Compound; Space group; Case; Method; Remark; Result; experiment
monoclinic scandium sesquioxide; -; -; HSE03; -; calculated bandgap 5.00 eV; Sc2O3 (Ia-3): band gap 6.0 eV (approximate)
PbBr2 (plumbous bromide); -; two-dimensional (2D) nanosheet; DFT (PBE); -; ionization energy 7.00 eV; -
B6N3AsP2; P31m, #157; -; hybrid DFT (HSE06); -; calculated bandgap 1.16 eV; -
V2ZrHfS8; P1, #1; -; DFT (PBEsol); -; "maximum local spin moment 1.107 Bohr magnetons; excess enthalpy over a mechanical mixture of Pc HfVS4 and Pc ZrVS4 0.207 meV/atom"; -
GaInPAs (11-20) surface; R3m, #160; slab thickness = 8.3 Å; DFT (PBEsol); -; E_vac − E_CBM 3.78 eV; -
Li2ClF; P4/mmm; (110) surface, 21.2 Å film; HSE06+D3(BJ); -; calculated smallest valence-to-conduction band gap at the same k-point 7.648 eV; -
NiCoH2; P4/mmm, #123; -; DFT (r2SCAN); doubtful: it includes the strain energy of another functional's geometry; excess enthalpy over a mechanical mixture of Fm-3m NiH and Fm-3m CoH 41.40 meV/atom; -
Mn2SSe; R-3m, #166; -; DFT (PBEsol); -; "a-axis lattice constant 3.658 Å; unit-cell parameter c 17.70 Å"; -
TiSi2O6; C222, #21; neutral vacant silicon site (Va_Si), pure-element reservoirs, 36-atom supercell; MACE-MPA-0 (machine-learned potential); -; defect formation enthalpy ΔH_f 12.97 eV; -
ZnMgO2 (11-20) surface; R3m, #160; slab thickness = 4.9 Å; DFT-LDA; -; E_vac − E_CBM 3.87 eV; -
beta-gallium sesquioxide (1 0 0) surface; -; slab thickness = 11.9 Å; HSE06@PBE; -; E_vac − E_CBM 4.44 eV; electron affinity 4 eV (single crystal, (100) face, photoemission spectroscopy)
rutile (titanium(IV) oxide); -; (0 0 1) facet, slab thickness = 5.9 Å; WC; doubtful: it includes the strain energy of another functional's geometry; surface formation energy 1.12 J m⁻²; TiO2 (rutile, P42/mnm): mean surface energy 2.2 J/m² (surface enthalpy)